DFT results

According to PET-MAD-S 1.6+D3(BJ) (machine-learned potential), Rb2Ag2TiSe4 (C222) has an atomic volume of 28.1 A^3/atom. According to DFT (LDA), Mg2ZnPb3Se3Te3 (P31m) (remark: doubtful: it includes the strain energy of another functional's geometry) has a formation enthalpy of -0.55 eV per atom. According to DFT-r2SCAN, Hf2SiGeO8 (I-4m2) has a low-frequency dielectric constant of 13.0. According to DFT-r2SCAN, Rb2YBiTe4 (P2/m) has a lowest optical phonon frequency at Γ (imaginary shown as negative) of 37.70 cm^-1, a direction-averaged optical dielectric constant of 7.392 and a n_avg (long-wavelength limit, mean over directions) of 2.719. According to DFT-r2SCAN, HgZn4Te4S (I-4) has an orientationally averaged effective hole mass (harmonic average) of 0.242 m_0, a polycrystalline shear modulus in the Voigt-Reuss-Hill approximation of 24.02 GPa, a polycrystalline Young's modulus (Hill) of 62.42 GPa, a C11 of 78.57 GPa, a C12 of 35.15 GPa and a C13 of 41.59 GPa. At the OFR2 level, In2BiTe (R-3m) shows a calculated band gap Eg of 0.00 eV. At the MACE-MPA-0 (machine-learned potential) level, Mg2Cu3As (R-3m) shows a formation enthalpy of -0.16 eV per atom. According to PET-MAD-S 1.6+D3(BJ) (machine-learned potential), Fr2MgZnI6 (P-3m1) has an atomic volume of 39.6 A^3/atom. According to r²SCAN+D3(BJ), Sc2SiGeSe6 (R3) (-4.5% biaxial strain in the (0001) plane, other dimensions held) has a calculated band gap Eg of 0.97 eV. According to DFT-HSE06, BaPdZnIn (R3m) (on the lattice of BaAuZnIn) has a density of states N(E) averaged over approximately EF ± 0.2 eV of 0.497 states/eV per atom and a ⟨vF⟩ of 5.418 10⁵ m/s. At the DFT-r2SCAN level, Zr2Ta2SiGe (Imma) ((001) in-plane biaxial strain of -1%) shows an atomic volume of 18.1 A^3/atom. According to SG4, tantalum phosphide (TaP) (I41md) (uniaxially strained by -2.4% along [110]) has a strain energy of 12.48 meV atom⁻¹ and a tension-positive uniaxial stress of -10.78 GPa. According to DFT-PBEsol, TiV3C4 (Pm-3m) has a polycrystalline longitudinal sound velocity of 10.31 km/s, a transverse elastic wave velocity in the polycrystal of 6.249 km/s and a Debye temperature from elastic constants of 988.4 K. According to DFT (LDA), rhombohedral selenium (R-3) (at 4 GPa) (remark: without LO-TO splitting) has a maximum zone-center phonon frequency (no LO-TO splitting) of 188 cm^-1. Experimentally, Se (trigonal, P3121) at ambient pressure has a highest zone-centre phonon of 233 cm⁻¹ (vibrational spectroscopy). According to DFT-r2SCAN, Ta2NbSi (Ama2) ((010) in-plane biaxial strain of -1%) has a density of states N(E) averaged over approximately EF ± 0.2 eV of 1.043 states/eV per atom, a strain energy of 3.361 meV atom⁻¹ and an avg. in-plane stress (+ = tension) of -3.173 GPa. According to HSE06+D3, AgAuN4Te2 (P-1) (+1.5% [010] uniaxial strain, lateral dimensions fixed) (remark: doubtful: a control may not isolate what it is meant to, or may not be quite as described) has a calculated band gap Eg of 0.67 eV.